Au1 Ge1 Lu1 (space group P6₃mc) by HSE06 hybrid DFT -> computed Eg^SOC 0.00 eV
I8 Ra1 Sr3 (space group R3̄m) by r²SCAN+rVV10 -> shortest Sr–I distance 3.28 Å, shortest Ra–I distance 3.50 Å
Ag5 Pd6 S1 (space group Immm) by r2SCAN meta-GGA -> real part of the dielectric function at 633 nm -5.9, optical dielectric constant (imaginary part, 633 nm) 18
O4 Rb2 Rh1 (space group C2/m) by r2SCAN meta-GGA -> shortest Rh–O distance 1.78 Å, shortest Rb–O distance 2.84 Å
Cl5 P4 S6 Ta1 (space group P1̄) by r²SCAN with spin–orbit coupling -> hole-band spin splitting 0.00 meV, valence-band linear Rashba/Dresselhaus spin-splitting coefficient 0.00 eV Å, CB spin splitting 0.00 meV, conduction-band spin-splitting coefficient α 0.00 eV Å
Ac1 Ge1 O5 Sc1 (space group C2/c) by r²SCAN shifted to the HSE06 gap -> n (λ = 589 nm, E nearly ⊥ bc) 1.87, real part of the refractive index for E ∥ b at 589 nm 1.93, 589 nm refractive index for polarization 10° off the c-axis 1.95
B2 Cr2 Ru5 Si1 (space group P4/mbm) by r2SCAN meta-GGA -> cell volume per atom 11.9 A^3/atom
La2Ir3PdAs4 (space group P-4m2) by r2SCAN meta-GGA -> EFG tensor eigenvalue Vzz for La 2.25 ×10²¹ V/m², EFG asymmetry parameter η at the La site 0.01, absolute value of eQV_zz/h at the lanthanum nucleus 11.2 MHz, highest ν_NQR(La) 2.40 MHz
Mg3 Ni2 Zn1 (space group Fd3̄m) by r2SCAN meta-GGA -> absolute value of eQV_zz/h at the nickel nucleus 4.67 MHz, highest ν_NQR(Ni) 2.33 MHz, EFG tensor eigenvalue Vzz for Zn -4.77 ×10²¹ V/m², EFG asymmetry parameter η at the Zn site 0.00, absolute value of eQV_zz/h at the zinc nucleus 14.1 MHz, highest ν_NQR(Zn) 4.22 MHz
Mn1 O8 P2 V1 (space group P1) by r²SCAN+U -> ⟨q_Bader⟩(Mn) 1.75 e, ⟨q_Bader⟩(V) 2.24 e, ⟨q_Bader⟩(P) 3.90 e, ⟨q_Bader⟩(O) -1.48 e
Br2 Cl4 Rb2 Zr1 (space group I4/mmm) by HSE06 hybrid DFT -> computed electronic band gap 4.25 eV; vs observed: Br2 Cl4 Rb2 Zr1 (alloy, Fm-3m): optical gap 3.78 eV (optical band gap)
Au1 Pt2 Zn6 (space group C2/m) by r2SCAN meta-GGA -> electronic DOS at the Fermi energy 0.24 per eV per atom
Cu2 Ga1 Hf2 In1 Pd2 (space group P4̄m2) by r2SCAN meta-GGA -> N_4p(EF) of Ga in states/(eV·Ga atom) 0.26
Ba2 H1 O6 Ru1 (space group Cm) by r2SCAN meta-GGA -> electron DOS effective mass 4.1 m₀, conduction band effective density of states Nc at 300 K 2.1e+20 cm⁻³, energy of the next same-spin conduction band above the lowest conduction band 0.29 eV, mh 10 m₀, valence-band density-of-states effective mass 11 m₀, VB effective density of states at 300 K 9.3e+20 cm⁻³
Mn1 Mo1 N4 Sr2 (space group Pmmn) by r2SCAN meta-GGA (remark: elastically unstable) -> elastic constant C44 -18.1 GPa, elastic constant C55 38.2 GPa, elastic constant C66 58.3 GPa
C2 Hf4 In1 P1 (space group P6̄m2) by r2SCAN meta-GGA -> CIELAB lightness L* 74, color coordinate a* 0.00, b* 5, CIELAB chroma C* 5